{"compound": "rhombohedral YSc₂AlO₆", "space_group": "R3, No. 146", "method": "MACE-MPA-0+D3(BJ) (machine-learned potential)", "bulk elastic modulus [GPa]": 176}
{"compound": "eta2-AlCu", "space_group": "C2/m, No. 12", "system": "(100) slab, 6.0 Å thick layer", "method": "DFT (PBE)", "average DOS within approximately ±0.2 eV of the Fermi level [states/eV per atom]": 0.438}
{"compound": "orthorhombic MoAl₂", "space_group": "Cmmm, No. 65", "system": "(010) slab, 18.2 Å thick layer", "method": "PW91", "average DOS within approximately ±0.2 eV of the Fermi level [states/eV per atom]": 0.827}
{"compound": "GaAlO₃", "system": "Sn substituting for Ga (SnGa) in a sheet, on 1 of 7 sublattice sites", "method": "DFT (PBEsol)", "remark": "doubtful: the moment doesn't fit the electron count, so bands are partly filled on this k-mesh", "total magnetic moment per cell [μ_B]": 0.778, "highest spin moment of any atom [μ_B]": 0.137}
{"compound": "rhombohedral RhCo", "space_group": "R3̄m, No. 166", "system": "(112̄0) slab, 4.0 Å thick layer", "method": "DFT (PBE)", "average DOS within approximately ±0.2 eV of the Fermi level [states/eV per atom]": 1.620, "spin polarisation of the electronic states near the Fermi level [%]": -33.74, "highest spin moment of any atom [μ_B]": 2.091}
{"compound": "MoWS4", "space_group": "P-6m2", "experimental value": "MoWS4 (alloy, P63/mmc): band gap = 1.4 eV (photoluminescence at ambient conditions)", "method": "B3LYP", "theoretical largest gap near E_F [eV]": 1.875, "theoretical electronic gap between occupied and empty levels [eV]": 1.875}
{"compound": "orthorhombic Ca₂PbO₄", "space_group": "Pbam, No. 55", "method": "MS2", "remark": "doubtful: it includes the strain energy of another functional's geometry", "formation enthalpy [eV/atom]": -2.34}
{"compound": "monoclinic ordered Si₀.₅Ge₀.₅", "space_group": "Cm, No. 8", "system": "neutral Si vacancy (VSi) (site 3 of 5), 30-site supercell", "method": "DFT (r2SCAN)", "remark": "doubtful: the moment doesn't fit the electron count, so bands are partly filled on this k-mesh", "total magnetic moment per cell [μ_B]": 0.512, "highest spin moment of any atom [μ_B]": 0.109}
{"compound": "B2 ScAg", "space_group": "Pm3̄m, No. 221", "system": "(110) slab, 14.4 Å thick layer", "method": "DFT-LDA", "vacuum work function [eV]": 3.85}
{"compound": "triclinic MnZnAl₄Te₈", "space_group": "P1, No. 1", "method": "DFT (PBEsol)", "highest spin moment of any atom [μ_B]": 4.090}
{"compound": "fcc Co", "system": "(110) slab, 7.4 Å thick layer", "method": "DFT (PBE)", "average DOS within approximately ±0.2 eV of the Fermi level [states/eV per atom]": 1.042, "spin polarisation of the electronic states near the Fermi level [%]": -73.06, "highest spin moment of any atom [μ_B]": 1.851}
{"compound": "trigonal Hf₃CN₂", "space_group": "P3̄m1, No. 164", "system": "B substituting for N (BN), dopant: B, 12.5%", "method": "DFT (PBEsol)", "average DOS within approximately ±0.4 eV of the Fermi level [states/eV per atom]": 0.228}
{"compound": "tetragonal ordered PbS₀.₅Se₀.₅", "space_group": "P4/nmm, No. 129", "system": "(100) slab, 6.4 Å thick layer", "method": "DFT-LDA", "E_vac − E_CBM [eV]": 4.24}
{"compound": "cubic Si₄Ge₃C", "space_group": "P4̄3m, No. 215", "system": "neutral O interstitial defect (Oᵢ), 32-site supercell", "method": "DFT (PBE)", "maximum displacement of a host atom from its unrelaxed position [Å]": 0.649}
{"compound": "tetragonal ordered MgSn₀.₅Si₀.₅N₂", "space_group": "I4̄, No. 82", "system": "(100) slab, 4.7 Å thick layer", "method": "PBE+D3", "E_vac − E_CBM [eV]": 3.34}
{"compound": "trigonal Cu₂AsBr", "space_group": "P3m1, No. 156", "system": "(112̄0) slab, 8.9 Å thick layer", "method": "DFT (PBEsol)", "mean nearest-neighbor separation [Å]": 2.317, "slab thickness between the outermost nuclei [Å]": 7.960, "minimum interatomic distance [Å]": 2.253}
{"compound": "orthorhombic Ti₂NbN₃", "space_group": "Immm, No. 71", "system": "(001) slab, 4.5 Å thick layer", "method": "PET-OMat-S (machine-learned potential)", "specific surface energy [J m⁻²]": 2.46}
{"compound": "trigonal ordered GaAs₀.₅Sb₀.₅", "space_group": "P3m1, No. 156", "system": "(112̄0) slab, 4.2 Å thick layer", "method": "DFT (PBE)", "ionisation energy [eV]": 5.24}
{"compound": "Ag", "system": "(110) slab, 17.6 Å thick layer", "experimental value": "Ag (Fm-3m): mean surface energy = 1.14 J/m² (crystal-vapor)", "method": "SCC-DFTB (tight binding)", "specific surface energy [J m⁻²]": 1.22}
{"compound": "antifluorite K₂PtCl₆", "system": "(110) slab, 6.9 Å thick layer", "method": "BLYP", "E_vac − E_CBM [eV]": 4.45}
{"compound": "rhombohedral ordered In₀.₅Al₀.₅As₀.₅Sb₀.₅", "space_group": "R3m, No. 160", "system": "Ga substituting for In (GaIn), on 1 of 7 sublattice sites", "method": "r²SCAN+rVV10", "remark": "doubtful: it includes the strain energy of another functional's geometry", "substitution energy [eV]": 0.07}
{"compound": "θ-Al₂O₃", "system": "(100) slab, 17.4 Å thick layer", "experimental value": "bulk Al2O3 (θ, C2/m): band gap = 7.4 eV", "method": "PBE+D3", "theoretical electronic band gap [eV]": 4.38}
{"compound": "rhombohedral Sc₂O₃", "space_group": "R3̄c, No. 167", "system": "(0001) slab, 9.6 Å thick layer", "method": "DFT (PBEsol)", "ionisation energy [eV]": 8.06}
{"compound": "monoclinic ordered In₀.₄Al₀.₆As₀.₄P₀.₆", "space_group": "Cm, No. 8", "method": "DFT (PBEsol)", "formation enthalpy [eV/atom]": -0.38}